formula, space group, system, functional, theoretical VBM–CBM gap [eV], lab value
Na₂ScSbSe₄, P2/m, -, HSE06, 1.8, -
Ge₂SSe, Pmc2₁, -, SCAN, 1.0, "Ge2SSe (alloy, Pnma): band gap 1.38 eV (polarised absorption and photoreflectance)"
CaZn₃RuO₆, R-3c, -, HSE06, 1.7, -
Rb2Hg2SnI4, I4/mmm, "(101) surface, 18.8 Å film", HSE06, 0.7, -